First-principles data

Calculations on MgBeZn₂Te₄ in P3m1, #156 with HLE16 yield an orientationally averaged effective hole mass (harmonic average) of 0.478 m0. With r2SCAN+SOC, we obtain for Pd3Au4 in Immm (remark: doubtful: it includes the strain energy of another functional's geometry) an E_f of -0.11 eV/atom. With BEEF-vdW, we obtain for the Sc₂In₂GaN₅(010) surface in Immm, #71 (6.8 Å thick film) an ionization potential of 4.38 eV. With r2SCAN+D3(BJ), we obtain for In₂Al₉GeAs₂Sb₁₀ in P3m1, #156 (intermediate pair configuration) (remark: doubtful: the moment doesn't fit the electron count, so bands are partly filled on this k-mesh) a net spin magnetisation per cell of 1.333 μB and a maximum local spin moment of 0.104 μB. With HSE06, we obtain for silver incorporated on the cadmium sublattice (next to 1 S and 3 Te) in Cd₃STe₂ in P3m1, #156 (8.33% Ag-doped) a computed energy separation between the highest filled and lowest empty states of 0.000 eV. With DSH, we obtain for GeS2 in Fdd2 a computed maximum bandgap in the neighbourhood of the Fermi energy of 4.597 eV and a computed energy separation between the highest filled and lowest empty states of 4.597 eV. As measured, GeS2 (amorphous) has an optical gap of 3.07 eV (298 K, Tauc gap). With r²SCAN, we obtain for a neutral Ni-on-Al antisite (9-fold site) in La3NiAl5 in P31m (27-atom cell) a DOS near EF (about ±0.4 eV) of 0.584 states/eV per atom. With r²SCAN, we obtain for zirconium incorporated on the lanthanum sublattice in LaCoIn₅ in P4/mmm, #123 (1/4 substitution) an a-axis length of 4.587 Å, a unit cell dimension c of 7.574 Å, a ⟨d⟩ from the doped site to its 12 NNs of 3.202 Å and a per-atom volume change ΔV/V0 of -2.857 %. With PBEsol, we obtain for BaMg3 in Fm-3m (remark: doubtful) a mean Fermi velocity ⟨vF⟩ of 3.071 10⁵ m/s. Calculations on the Nb₆Mo₅Ru(001) surface in Immm, #71 (20.3 Å thick film) with HISS yield a DOS near EF (about ±0.2 eV) of 0.552 states/eV per atom. With PET-OMat-S (machine-learned potential), we obtain for CrCoNi₂ in P4/mmm, #123 a Hill shear modulus of 110.4 GPa, an aggregate Young's modulus Y (VRH) of 278.2 GPa, an elastic stiffness coefficient c11 of 293.4 GPa, an elastic stiffness coefficient c12 of 153.2 GPa, an elastic stiffness coefficient c13 of 140.9 GPa and an elastic stiffness coefficient c33 of 284.8 GPa. Calculations on the Rb₂ZrCl₄Br₂(010) surface in C2/m, #12 (10.9 Å thick film) with PBEsol yield a computed Eg^dir of 3.193 eV. When bulk Rb2ZrCl4Br2 (alloy, Fm-3m) is measured, the optical gap is 3.78 eV (optical band gap). Calculations on a neutral Ru-on-Al antisite (site 2 of 3) in Ru2CoNi2Al3 in R3m (32-atom cell) with HSE06 yield a DOS near EF (about ±0.4 eV) of 0.225 states/eV per atom, a spin polarization ratio near the Fermi energy of 5.34 %, a net spin magnetisation per cell of 17.47 μB and a maximum local spin moment of 2.400 μB. Calculations on a neutral vacant indium site (site 4 of 7) in In₇As₅Sb₂ in Cm, #8 (42 atoms/cell) with HSE06 yield a computed energy separation between the highest filled and lowest empty states of 0.000 eV. With PBEsol, we obtain for BaFeP in P4/nmm, #129 an a-axis length of 3.802 Å and a unit cell dimension c of 9.837 Å. Calculations on cadmium incorporated on the indium sublattice in Cu₂TlInS₄ in I4̄, #82 (1/4 substitution) with r²SCAN yield an a-axis length of 5.557 Å, a unit cell dimension c of 11.23 Å, a ⟨d⟩ from the doped site to its 4 NNs of 2.538 Å and a per-atom volume change ΔV/V0 of -0.289 %. With PBEsol+DMFT, we obtain for the (010) surface of TlNi3O6 in C2/m (12.7 Å film) a largest screened d-shell local moment in the paramagnetic phase of 0.886 μB, a highest instantaneous on-site magnetic moment of the d electrons of 1.398 μB and a QP mass enhancement of 2.658. Calculations on the (110) surface of Pb3SnSe4 in P4/mmm (12.1 Å film) with HSE06 yield a computed Eg^dir of 1.330 eV. Calculations on Nb5Cu in P4/mmm with r²SCAN yield an atomic volume of 17.0 Å³/atom. With r²SCAN, we obtain for the Sc₃Rh₂Pt(101) surface in P4/mmm, #123 (9.1 Å thick film) a specific surface energy of 1.96 J/m2. Calculations on the YNiGe₂(001) surface in Cmcm, #63 (4.1 Å thick film) with HSE06 yield a DOS near EF (about ±0.2 eV) of 0.514 states/eV per atom. Calculations on the neutral copper interstitial in SrPbSe₂ in R3̄m, #166 (28 atoms/cell) with r²SCAN yield a largest displacement of a host atom of 0.259 Å. Calculations on CaCoMnGe₂ in I4̄m2, #119 with PBEsol+DMFT yield a largest screened d-shell local moment in the paramagnetic phase of 2.293 μB and a highest instantaneous on-site magnetic moment of the d electrons of 2.806 μB. Calculations on Al₃B₂As₅ in Cm, #8 with LDA yield a computed maximum bandgap in the neighbourhood of the Fermi energy of 0.638 eV and a computed energy separation between the highest filled and lowest empty states of 0.638 eV.